r2SCAN predicts that B7P3As2Sb2 (R3m) has a ρ_calc of 4.748 g/cc, an average nearest-neighbour interatomic distance of 2.036 Å, an a of 3.410 Å, a c lattice constant of 58.54 Å and a mean B-site bond distance (CN = 4) of 2.091 Å.
LDA predicts that Zn2Sn2BiP2As (C2) has a cell volume per atom of 24.7 Å3/atom.
PBEsol predicts that Sr2OPo (P4/nmm) (+3% shear strain between [001] and [110]) has a lowest Γ-point phonon frequency excluding acoustic modes (imaginary reported as negative) of 38.91 1/cm, an ε∞ (isotropic average) of 6.086 and a static refractive index n(0) averaged over directions of 2.467.
PBEsol gives CsGaSe2 (C2/c) (at 2 GPa) (remark: without LO-TO splitting) a top zone-centre optical mode of 291 1/cm.
optPBE-vdW gives ZrTiW2N2 (Amm2) an electronic density of states near the Fermi level (within about 0.2 eV) of 0.701 states/eV per atom.
rVV10 predicts that SrGaB2S3O3 (P1) has a computed Eg of 0.00 eV.
HSE06 predicts that LaZrCo2Si2 (P-3m1) (-3% biaxial strain in the (0001) plane) has a computed Eg of 0.00 eV.
r2SCAN predicts that CsI2 (C2/m) has a cell volume per atom of 55.7 Å3/atom.
PET-OMat-S (machine-learned potential) predicts that ZnSbSe (Pmn21) (remark: doubtful: it relaxed to a cell whose proportions differ from the given one's by over 8%) has a B0 of 49 GPa.
PBEsol gives KTlS3 (Cmc21) (+2.25% shear strain between [001] and [010]) (remark: without LO-TO splitting) a top zone-centre optical mode of 442 1/cm.
r2SCAN predicts that Ti6PtAl2 (P-62m) has a ΔHf of -0.47 eV/atom.
PBEsol gives A15 Mo3Si (Pm-3n) an isotropic aggregate VP of 7.102 km s⁻¹, an isotropic aggregate VS of 3.949 km s⁻¹ and a Debye temperature (elastic) of 538.5 K. When it is measured, the Debye temperature is 560 K (polycrystal, calorimetric, low-temperature specific heat).
r2SCAN gives AuIn2AsTe2 (I-4m2) (remark: without LO-TO splitting) a top zone-centre optical mode of 202 1/cm.
rVV10 predicts that CsScS2 (P63/mmc) (-1.5% uniaxial strain along [1-100]) (remark: without LO-TO splitting) has a top zone-centre optical mode of 352 1/cm.
r2SCAN predicts that Mg8Ir2MnCu (P422) (remark: not the ground state) has a ρ_calc of 5.193 g/cc, an average nearest-neighbour interatomic distance of 2.672 Å, an a of 6.471 Å, a c lattice constant of 5.325 Å, an average nearest-neighbor distance around Cu (CN = 10) of 2.674 Å and an average nearest-neighbor distance around Mn (CN = 10) of 2.773 Å.
PBEsol predicts that LaInSe2 (R3m) has a ΔHf of -1.28 eV/atom.
r2SCAN gives KBaHf2O6 (Fm-3m) an electronic density of states near the Fermi level (within about 0.2 eV) of 0.623 states/eV per atom.
PET-MAD-S 1.6 (machine-learned potential) gives CaY2SbN (P4/mmm) a lowest Γ-point phonon frequency excluding acoustic modes (imaginary reported as negative) of 109.4 1/cm.
r2SCAN predicts that La2Br4ICl (Amm2) (+2.4% shear strain between [010] and [100]) (remark: without LO-TO splitting) has a top zone-centre optical mode of 214 1/cm.
HSE06 gives Mg2GeO4 (Fd-3m) (+3% uniaxial strain along [001], other dimensions held) a lowest Γ-point phonon frequency excluding acoustic modes (imaginary reported as negative) of 192.8 1/cm.
PBEsol gives CaLaRh2 (Fm-3m) an electronic density of states near the Fermi level (within about 0.2 eV) of 0.500 states/eV per atom, a ⟨vF⟩ of 5.467 10⁵ m/s, a modulus of rigidity (Hill average) of 15.88 GPa, an isotropic Young's modulus in the Voigt–Reuss–Hill (VRH) scheme of 45.00 GPa, a stiffness matrix element C11 of 107.7 GPa and a stiffness matrix element C12 of 81.20 GPa.
SCAN gives Zn5Ag (P4/mmm) (on the lattice of Au5Ag) an electronic density of states near the Fermi level (within about 0.2 eV) of 0.326 states/eV per atom.
PBEsol predicts that ordered Al0.8Ga0.2N (R-3m) (remark: doubtful) has a hole eff. mass (directional harmonic avg.) of 0.939 m0.
HSE06 predicts that BeAg2GeTe3Se (P1) (on the lattice of BeAg2SnTe3Se) has a computed minimum direct band gap of 1.184 eV.